We ran PBEsol, from the optical spectrum on BaPt in P6_3/mmc, hexagonal (wavelength: 1064, thickness: 10) and found that its intraband plasma frequency is 2.36 eV.
We ran r²SCAN+rVV10, from the optical spectrum on Ba2PdP3 in P2_1/c, monoclinic and found that its intraband plasma frequency is 1.83 eV.
When ordered Hf0.8Ti0.2N in R-3m, rhombohedral is calculated with r²SCAN+rVV10, from the optical spectrum, the intraband plasma frequency is 7.54 eV.
When B2 RuAl in Pm-3m (wavelength: 800, thickness: 10) is calculated with PBEsol, from the optical spectrum, the intraband plasma frequency is 7.87 eV.
We ran r²SCAN, from the optical spectrum on SrRhSn2 in Cmcm, orthorhombic and found that its intraband plasma frequency is 4.34 eV.
Measurements on NbSe2 (P63/mmc) find a plasma energy of 2.71 eV (in the basal plane, from the integrated optical conductivity, on a single crystal). When niobium diselenide in Fd-3m, cubic is calculated with r²SCAN, from the optical spectrum, the intraband plasma frequency is 3.24 eV.
When indium bismuthide in P4/nmm, tetragonal is calculated with r²SCAN, from the optical spectrum, the intraband plasma frequency is 4.08 eV.
When Ca2AuIn in P4/mmm, tetragonal is calculated with r²SCAN, from the optical spectrum, the intraband plasma frequency is 5.64 eV.
When Pd6Zn2SiP in P4mm, tetragonal (wavelength: 532, thickness: 10) is calculated with PBEsol, from the optical spectrum, the intraband plasma frequency is 5.28 eV.
When TlInTe in P-3m1, trigonal (wavelength: 633, thickness: 10) is calculated with PBEsol, from the optical spectrum, the intraband plasma frequency is 3.69 eV.
We ran PBEsol, from the optical spectrum on LuPtZn in Pnma, orthorhombic (wavelength: 633, thickness: 10) and found that its intraband plasma frequency is 4.25 eV.
We ran r²SCAN, from the optical spectrum on Heusler MgNi2Sb and found that its intraband plasma frequency is 5.72 eV.
When Na2Sr2Pd in I4/mmm, tetragonal is calculated with r²SCAN, from the optical spectrum, the intraband plasma frequency is 3.65 eV.
When Ca2ScS3 in P-3m1, trigonal is calculated with r²SCAN, from the optical spectrum, the intraband plasma frequency is 3.10 eV.
When Lu2Hf2TaAg3 in P4/mmm, tetragonal (wavelength: 633, thickness: 10) is calculated with r²SCAN, from the optical spectrum, the intraband plasma frequency is 4.28 eV.
When NaLiAu in Pnma, orthorhombic is calculated with r²SCAN, from the optical spectrum, the intraband plasma frequency is 3.91 eV.